With r2SCANh, we obtain for a La-on-Ca substitution in CaAuAs (space group P6<sub>3</sub>/mmc) (12.5% La substitution) (remark: doubtful) a net magnetic moment of the simulation cell (spin only) of 0.004 μB and a maximum atom-resolved spin moment of 0.000 μB. With PET-OMat-S (machine-learned potential), we obtain for Ca<sub>3</sub>CdF<sub>8</sub> (space group Pm-3m) a volume per atom of 14.0 A^3/atom. With PBE, we obtain for a neutral P monovacancy (next to 3 Al and 1 Ga) in GaAl<sub>5</sub>P<sub>6</sub> (space group C222) (24 atoms per supercell) (remark: doubtful) a computed largest eigenvalue gap in the neighborhood of the Fermi level of 0.532 eV. With PBE, we obtain for a (001) thin film of Ti<sub>2</sub>Ag (t ≈ 12 Å, outermost Ti atoms replaced with Zr) an average DOS within approximately ±0.2 eV of the Fermi level of 1.072 states/eV per atom. With PET-OMat-S+D3(BJ) (machine-learned potential), we obtain for In<sub>2</sub>GaB<sub>3</sub>N<sub>3</sub>P<sub>3</sub> (space group P31m) an E<sub>form</sub> of -0.31 eV atom⁻¹. With PBE, we obtain for the (101) Rh<sub>2</sub>Cu surface (space group I4/mcm) (t<sub>film</sub> = 5.5 Å) a net magnetic moment μ of 0.13 μB/atom. With r2SCAN+rVV10, we obtain for 1T-stannic selenide a volume per atom of 26.3 A^3/atom. Measurements on SnSe2 (P-3m1) find a volume of 25.73 Å³/atom (diffraction). With PBE+D3, we obtain for the (11-20) GaAlNAs surface (space group R3m) (t<sub>film</sub> = 5.4 Å) a CBM depth below vacuum of 4.68 eV. With PBE, we obtain for Pb<sub>2</sub>SnS<sub>3</sub> (space group P2<sub>1</sub>/m) a length of lattice vector a of 7.313 Å, a b-axis lattice constant of 4.210 Å, a c of 10.32 Å, a D<sub>calc</sub> of 6.576 g/cc, an average nearest-neighbour interatomic distance of 2.890 Å and a lattice parameter β (conventional cell) of 90.19 deg. Calculations on GeBi<sub>3</sub>SbTe<sub>7</sub> (space group P3m1) with rev-vdW-DF2 yield a length of lattice vector a of 4.370 Å and a c of 23.77 Å. With PBE+U, we obtain for Na2Li2InVO6 (space group Cm) (remark: doubtful: it includes the strain energy of another functional's geometry) an energy relative to the composition-weighted average of Li<sub>4</sub>InVO<sub>6</sub> and Na<sub>4</sub>InVO<sub>6</sub> in their Cm forms of 53.32 meV/atom. Calculations on Ti3Sn (space group Cmcm) with PBEsol yield a computed E<sub>gap</sub> of 0.00 eV. With PBEsol, we obtain for Mg<sub>2</sub>HfZrTi<sub>2</sub>O<sub>10</sub> (space group Cm) a volume per atom of 12.3 A^3/atom. With SevenNet-0 (machine-learned potential), we obtain for F substituting for N in HfN (space group P63/mmc) (under -3% of biaxial strain in the (0001) plane, 1 in 18) a ΔE<sub>sub</sub> of 0.25 eV. With PET-MAD-S 1.6 (machine-learned potential), we obtain for the (11-20) surface plane of ZnS (zinc(II) sulfide) (space group R3m) (t<sub>film</sub> = 9.6 Å) an E<sub>surf</sub> of 0.52 J/m². With LDA, we obtain for a Ni-on-Ti substitution in BaTiO<sub>3</sub> (barium titanium oxide) (space group Amm2) (doped with 25% nickel and biaxially strained by +1% in the (001) plane) a length of lattice vector a of 3.974 Å, a b-axis lattice constant of 5.661 Å, a c of 5.506 Å, a ⟨d<sub>NN</sub>⟩ (dopant site, 6-fold coordination) of 1.948 Å and a lattice volume change on a per-atom basis of -1.680 %.